Simulation summary

1. AuIn4 intermetallic (C2/m, monoclinic), +2% biaxial strain parallel to (100), zero out-of-plane strain: DFT (PBEsol) density of electronic states g(E) within roughly 0.2 eV on either side of the Fermi level 0.414 states/eV per atom, half-trace of the in-plane stress tensor (compression negative) 2.136 GPa
2. strontium aluminum hafnium oxide (SrAl2HfO6) (R32, rhombohedral): RPBE computed smallest direct gap 3.764 eV
3. Pb3ZnS2Se2 (P3m1): DFT-LDA reciprocal of the direction-averaged inverse hole effective mass 0.547 m0
4. ordered Sn0.125Si0.875 (P-43m, cubic): DFT-LDA (remark: without LO-TO splitting) maximum zone-center phonon frequency (no LO-TO splitting) 486 cm-1
5. Ca2SbNbO6 (P4/mmm, tetragonal): MACE-MPA-0 (machine-learned potential) lowest ω_opt(Γ) (< 0 if imaginary) -160.1 cm-1
6. InAlO3 (R3c), +1.5% biaxial strain in the (0001) plane: SevenNet-l3i5 (machine-learned potential) atomic volume 10.8 Å^3/atom
7. RuCr3CN3 (P3m1, trigonal), keeping the Mo3RuCN3 lattice: r2SCAN+rVV10 computed band gap 0.00 eV
8. NaZnVO4 (Cmcm): r2SCAN meta-GGA maximum site-projected spin moment 0.000 μB
9. NbZr2N3 (P-3m1): DFT (PBE) enthalpy of formation -1.51 eV per atom
10. alpha-alumina (R-3c, rhombohedral), at p = 5 GPa: DFT (PBEsol) computed smallest direct gap 6.272 eV [experiment: Al2O3 (α, R-3c) at ambient pressure: band gap = 8.8 eV (direct)]
11. ruthenium niobium nitride (RuNbN2) (P3m1, trigonal), at p = 10 GPa: MACE-MPA-0 (machine-learned potential) atomic volume 11.2 Å^3/atom
12. barium ruthenium lead oxide (Ba2RuPbO6) (P4/mmm, tetragonal): vdW-DF-C09 enthalpy of formation -1.99 eV per atom
13. TiPS3 (R-3, rhombohedral): DFT-LDA magnetic moment per atom 0.00 μB per atom
14. CaCu5-type Cu5Y: r2SCAN meta-GGA lattice parameter a 5.009 angstrom, c-axis lattice parameter 4.029 angstrom, density ρ 7.714 g/cm^3, mean NN distance 2.548 angstrom, minimum distance from Y to its nearest neighbors 2.892 angstrom, longest Y–X distance (X = first-shell neighbor) 3.214 angstrom [experiment: a = 4.984, c = 4.117 Å (diffraction)]
15. Sr2AsH (P4/mmm, tetragonal), (001) in-plane biaxial strain of -1%: DFT-LDA (remark: doubtful) density of electronic states g(E) within roughly 0.2 eV on either side of the Fermi level 0.028 states/eV per atom
16. gold scandium oxide (AuScO2) (P63/mmc, hexagonal), (0001) in-plane biaxial strain of +1.5%: GLLB-SC electron effective mass 0.72 m0
17. NaLiNb2O6 (R3), +2.25% shear strain between [0001] and [11-20]: DFT (PBE) electron effective mass 1.08 m0
18. GeO2 (P6422), on the lattice of TiO2: rigid-ion Morse (force field) (remark: without LO-TO splitting) maximum zone-center phonon frequency (no LO-TO splitting) 878 cm-1 [experiment: unstrained GeO2 (rutile-type, P42/mnm): highest zone-centre phonon = 873 cm⁻¹ (300 K, micro-Raman spectroscopy)]
19. zinc-blende CdS (F-43m): DFT (PBEsol) (remark: doubtful) low-frequency dielectric constant 9.9 [experiment: CdS (P63mc): static permittivity = 9.53 (compressional-mode transducer orientation)]
20. Sn2PO4Cl (Ama2), -0.8% biaxial strain in the (001) plane: DFT (PBEsol) lattice parameter a 12.97 angstrom, lattice parameter b 8.821 angstrom, c-axis lattice parameter 4.778 angstrom, density ρ 4.469 g/cm^3, mean NN distance 1.885 angstrom, minimum distance from O to its nearest neighbors 1.537 angstrom [experiment: Sn2PO4Cl (Ama2): a = 13.52, b = 8.673, c = 4.74 Å (diffraction, on the paper's own axes)]
21. wurtzite gallium phosphide, (10-10) in-plane biaxial strain of +0.8%: DFT (PBE) atomic volume 21.1 Å^3/atom [experiment: unstrained GaP (F-43m): volume = 20.24 Å³/atom (diffraction)]
22. HgS (P63mc): r2SCAN meta-GGA (remark: doubtful) Hill-averaged shear modulus G_H 13.20 GPa, E_Hill 36.82 GPa, C11 77.45 GPa, C12 54.01 GPa, C13 43.49 GPa, C33 88.16 GPa
23. lithium indium cobalt oxide (Li3In2CoO6) (C2/m, monoclinic): LAK (remark: doubtful) reciprocal of the direction-averaged inverse hole effective mass 4.548 m0
24. NbVSiN (R3m, rhombohedral), at p = 1.5 GPa: DFT (PBE) atomic volume 12.7 Å^3/atom
25. Sc2GeSiO7 (C2/m, monoclinic), C2/m-type order, 0% pairs of dissimilar atoms: DFT-LDA (remark: doubtful: it includes the strain energy of another functional's geometry) enthalpy of formation -3.17 eV per atom
26. barium iron niobate (P4/mmm, tetragonal), +3% biaxial strain parallel to (001), zero out-of-plane strain: DFT (PBEsol) (remark: not the ground state) mean NN distance 2.171 angstrom, minimum distance from Fe to its nearest neighbors 2.055 angstrom, longest Fe–X distance (X = first-shell neighbor) 2.173 angstrom
27. gallium aluminum arsenide (Ga2AlAs3) (Imm2, orthorhombic), (001) in-plane biaxial strain of +1%: SevenNet-l3i5 (machine-learned potential) (remark: without LO-TO splitting) maximum zone-center phonon frequency (no LO-TO splitting) 321 cm-1
28. CaMn3Si4O12 (Im-3): PBE+U magnetic moment per atom 0.25 μB per atom
29. HfTi7Si8 (Pmmm), +0.8% uniaxial strain along [010]: DFT (PBEsol) lattice parameter a 3.631 angstrom, lattice parameter b 7.675 angstrom, c-axis lattice parameter 8.328 angstrom, density ρ 5.283 g/cm^3, mean NN distance 2.631 angstrom, minimum distance from Si to its nearest neighbors 2.594 angstrom
30. gallium indium nitride (Ga2InN3) (Immm, orthorhombic), keeping the Sc2InN3 lattice: DFT (PBE) Hill-averaged shear modulus G_H 51.04 GPa, E_Hill 132.0 GPa, Poisson's ratio (Voigt–Reuss–Hill average) 0.293, longitudinal acoustic velocity (polycrystalline average) 5.063 km/s, transverse sound velocity v_t of the polycrystalline aggregate 2.739 km/s, Debye temperature (elastic) 396.9 K
31. InSbPAs (Pmm2, orthorhombic): DFT (PBEsol) density ρ 6.356 g/cm^3, mean NN distance 2.706 angstrom, lattice parameter a 3.959 angstrom, lattice parameter b 5.556 angstrom, c-axis lattice parameter 4.067 angstrom, average nearest-neighbor distance at the 4-coordinate Sb site 2.736 angstrom
32. HfWC2 (R-3m): PET-MAD-S 1.6 (machine-learned potential) atomic volume 11.2 Å^3/atom